Task: estimate the DFT (r2SCAN) result for MgCu2SiSe4 (Pmn21).
Answer: harmonic mean of the directional hole effective masses 0.529 m₀

Task: estimate the DFT (PBEsol) result for cubic barium titanate (Pm-3m, #221) (-4.5% (001) biaxial strain) (remark: doubtful).
Answer: harmonic mean of the directional hole effective masses 1.135 m₀

Q: What does r²SCAN+D3(BJ) give for In8TeSSe6 (Cm, #8)?
A: The harmonic mean of the directional hole effective masses is 0.235 m₀.

Q: What does DFT (r2SCAN) give for zincblende indium phosphide (F-43m, #216)?
A: The harmonic mean of the directional hole effective masses is 0.166 m₀ and the Tm is 1340 K.
Experimentally, it has a hole mass of 0.4 m_e (averaged) and a melting point of 1335 K (CRC Handbook value).

Q: What does DFT (LDA) give for Al3B5N8 (Pmm2, #25) (pressure: 2 GPa) (remark: doubtful)?
A: The harmonic mean of the directional hole effective masses is 1.400 m₀.

Task: estimate the DFT (PBE) result for HfZr3S8 (Pmm2, #25).
Answer: harmonic mean of the directional hole effective masses 0.396 m₀

Q: What does TPSS give for Lu2BiAlO6 (I4/m, #87) (remark: doubtful)?
A: The harmonic mean of the directional hole effective masses is 2.450 m₀.

Q: What does DFT (PBEsol) give for TlPbCl2Br (Pmma)?
A: The harmonic mean of the directional hole effective masses is 0.384 m₀.

Task: estimate the DFT (PBEsol) result for Sn3GeO8 (C2/m, #12) (+3% (001) biaxial strain).
Answer: harmonic mean of the directional hole effective masses 2.677 m₀ and average in-plane normal stress (+ tensile, − compressive) 7.845 GPa

Task: estimate the PBE+D3 result for Cd2SSe (P3m1, #156).
Answer: harmonic mean of the directional hole effective masses 0.250 m₀

Q: What does GFN1-xTB (tight binding) give for SnC2Si9 (P3) (+1% biaxial strain in the (0001) plane)?
A: The harmonic mean of the directional hole effective masses is 0.869 m₀, the strain energy per atom is 2.736 meV per atom and the average in-plane normal stress (+ tensile, − compressive) is 2.383 GPa.

Q: What does GFN1-xTB (tight binding) give for alpha-PbO2-type titanium dioxide (uniaxial strain ∥ [010]: -3%)?
A: The harmonic mean of the directional hole effective masses is 0.988 m₀, the strain energy per atom is 4.950 meV per atom and the uniaxial stress σ (positive in tension) is -5.860 GPa.
In experiments on unstrained TiO2 (anatase, I41/amd), the hole mass is 0.8 m_e (298 K).

Task: estimate the DFT (PBE) result for CsNiI3 (P63/mmc).
Answer: harmonic mean of the directional hole effective masses 2.680 m₀ and largest single-site spin moment (m_max) 1.241 μB

Q: What does DFT (PBE) give for PbSrHfSnO6 (Pmmm, #47) (keeping the BaSrHfSnO6 lattice) (remark: doubtful)?
A: The harmonic mean of the directional hole effective masses is 1.602 m₀.

Q: What does DFT (LDA) give for InAl2Sb2As (P3m1) (remark: doubtful: the gap is so narrow that the bands may be inverted)?
A: The harmonic mean of the directional hole effective masses is 0.090 m₀.

Q: What does DFT (PBEsol) give for cesium magnesium fluoride (CsMgF3) (Pm-3m, #221) (uniaxial strain ∥ [111]: +3%) (remark: doubtful)?
A: The harmonic mean of the directional hole effective masses is 1.257 m₀.

Task: estimate the DFT (PBE) result for half-Heusler TaFeSb (F-43m) (-3% uniaxial strain along [110]).
Answer: harmonic mean of the directional hole effective masses 1.000 m₀, strain energy per atom 10.90 meV per atom and uniaxial stress σ (positive in tension) -6.519 GPa

Task: estimate the rev-vdW-DF2 result for CrMoO6 (P21/m, #11) (-2.25% biaxial (001) strain at constant perpendicular cell length).
Answer: harmonic mean of the directional hole effective masses 1.703 m₀, strain energy per atom 7.835 meV per atom and average in-plane normal stress (+ tensile, − compressive) -4.309 GPa

Task: estimate the rev-vdW-DF2 result for WMoTe4 (P-6m2, #187) (remark: doubtful).
Answer: harmonic mean of the directional hole effective masses 1.431 m₀

Task: estimate the revPBE+D3(BJ) result for In3GaAlP5 (Cm, #8).
Answer: harmonic mean of the directional hole effective masses 0.188 m₀

Task: estimate the DFT (PBE) result for CdZn2Sc2O6 (R3m, #160).
Answer: harmonic mean of the directional hole effective masses 1.119 m₀

Q: What does PBEsol+D3 give for orthorhombic magnesium germanium nitride (Pna21, #33) (-1.5% (001) biaxial strain)?
A: The harmonic mean of the directional hole effective masses is 0.612 m₀, the strain energy per atom is 5.495 meV per atom and the average in-plane normal stress (+ tensile, − compressive) is -5.040 GPa.

Task: estimate the DFT (PBE) result for BaSrHfZrO6 (Pmmm, #47) (remark: doubtful).
Answer: harmonic mean of the directional hole effective masses 1.184 m₀

Q: What does DFT (PBE) give for La3Ti2N3O4 (I-4m2, #119) (+2% axial strain along [110] at fixed cross-section)?
A: The harmonic mean of the directional hole effective masses is 0.596 m₀, the strain energy per atom is 4.519 meV per atom and the uniaxial stress σ (positive in tension) is 5.549 GPa.